crystal, symmetry, case, theory, remark, result, experimental value
RhPtSb2, No. 187, -, OFR2, -, magnetization M 0.0 μB/atom, -
Cs4Bi2O5, No. 11, -, r2SCAN+rVV10, -, average volume per atom 26 Å3/atom, -
CsHfReN4, No. 166, -, r2SCAN+rVV10, -, magnetization M 0.0 μB/atom, -
ordered HfSiTe0.5Se0.5, No. 99, -, r2SCAN+rVV10, -, calculated band-gap energy 0.0 eV, -
BaMgGeO4(0001) surface, No. 173, -, r2SCAN, may be polar, surface formation energy 1.1 J/m², -
SrRhGe3, No. 107, -, r2SCAN, -, average volume per atom 20 Å3/atom, -
BaSrLaAlO5, No. 69, -, "PBEsol ΔSCF, scaled to measurement", -, predicted lowest Ce³⁺ 4f → 5d excitation energy 2.78 eV, -
La3Ge2Si(021) surface, No. 63, -, r2SCAN, -, non-dissociative N2 adsorption energy with the r2SCAN functional -0.89 eV, -
LiMg4RhF12, Cmm2, (001) surface, r2SCAN, may be polar, surface formation energy 0.9 J/m², -
K3Sc4Te8, No. 166, -, r2SCAN+rVV10, -, heat of formation -1.4 eV atom⁻¹, -
CaTa2O4(130) surface, No. 63, -, r2SCAN, perhaps lowered by a distortion, surface formation energy 0.8 J/m², -
ordered W0.75Mo0.25Se0.5S1.5, No. 194, -, r2SCAN+rVV10, -, magnetization M 0.0 μB/atom, -
Li2Ag8Pb5Mg5S20, C2, (201) surface, r2SCAN+rVV10, -, IP 5.4 eV, -
3R-MoTe2, -, -, r2SCAN+rVV10, -, K_0 39 GPa, "MoTe2 (P63/mmc): bulk modulus 39.41 GPa (powder, synchrotron X-ray diffraction in a diamond anvil cell)"
Y2RuO6, No. 14, -, r2SCAN, -, magnetization M 0.0 μB/atom, -
Zr2Mo3C5, No. 187, -, LDA, -, shear modulus 209 GPa; E-modulus 517 GPa, -
Mn5Si, C2/m, -, r2SCAN, -, magnetization M 0.1 μB/atom, -
ordered Sn0.5Si0.5Se0.5S0.5, No. 11, -, r2SCAN+rVV10, -, density ρ 4.52 g cm⁻³; energy relative to the most stable decomposition products 283 meV/atom; cohesion energy 3.75 eV atom⁻¹, -
Lu2S3, R-3m, -, rev-vdW-DF2, -, heat of formation -2.0 eV atom⁻¹, -
Rh2InSn2Sb, No. 42, -, r2SCAN, -, heat of formation -0.4 eV atom⁻¹, -
HfFe2Si2, No. 139, -, r2SCAN, -, max. atomic moment 2.51 Bohr magnetons; spontaneous magnetization 0.00 T; unsigned degree of spin polarisation at E_F 0.00 %; energy gain of the FM state over the most stable alternative spin configuration -18 meV per magnetic atom, -
Ba2InAlO5, No. 74, -, HSE06, -, calculated band-gap energy 3.3 eV, -
Na4Li3Ag2Mg3Te8(0001) surface, No. 156, -, r2SCAN, -, surface formation energy 0.3 J/m², -
BaLaCuTe3, No. 63, H in an interstitial position (H_i), "the study of a defect (r2SCAN, against HSE06's band edges)", -, defect formation energy at mid-gap under the most favorable growth conditions 1.74 eV; formation energy of interstitial H⁺ with the Fermi level at the valence band maximum 1.05 eV, -
Na2PdPtCuAg, P-1, (100) surface, r2SCAN, "on (100), O next to Ag and Na, H to Pt", r2SCAN E_act for H2O_ads dissociation 0.48 eV; r2SCAN TS energy for H2O dissociation relative to the gas-phase molecule and clean surface -0.17 eV, -
RbBe2ScAl6V2O18, No. 166, compare: mixture, RPBE against the same mixture relaxed again, -, RPBE energy relative to the mixture of competing phases 41 meV/atom, -
Fe5Ga3, Cmmm, -, r2SCAN, -, elongation of the Wulff polyhedron 1.06; flatness of the equilibrium crystal shape 1.02; Wulff area ratio A_{hkl}/A_total for the dominant form 61 %; Wulff-shape surface energy Σγ_hkl A_hkl/ΣA_hkl 1.59 J/m²; formation energy of a 5-nanometer particle 0.070 eV atom⁻¹; Wulff shape sphericity Ψ 0.93, -
Ba25SnF54, No. 1, -, r2SCAN, -, magnetization M 0.0 μB/atom, -
VO, No. 12, -, r2SCAN, -, average volume per atom 10 Å3/atom, VO (Fm-3m): volume 8.57 Å³/atom (diffraction)
LiSb3O8, P21/c, -, "the study of doping limits (r2SCAN, against HSE06's band edges)", -, "Fermi-level limit for hole doping, measured upward from the top of the valence band 1.59 eV; n-type dopability limit below the conduction-band minimum (CBM) -1.24 eV", -
Mg2PdAg, No. 225, -, r2SCAN, -, average volume per atom 17 Å3/atom, -
RbGaPo2, I4/mcm, -, HSE06, -, heat of formation -0.7 eV atom⁻¹, -